Simulation summary

crystal & space group & system & functional & theoretical smallest direct gap [eV] & experimental value \\
\hline
(010)-oriented SnZrS$_{3}$ surface & Pnma & 3.7 Å film & LDA & 1.956 & bulk SnZrS3 (Pnma): band gap 1.16 eV (powder, optical measurement) \\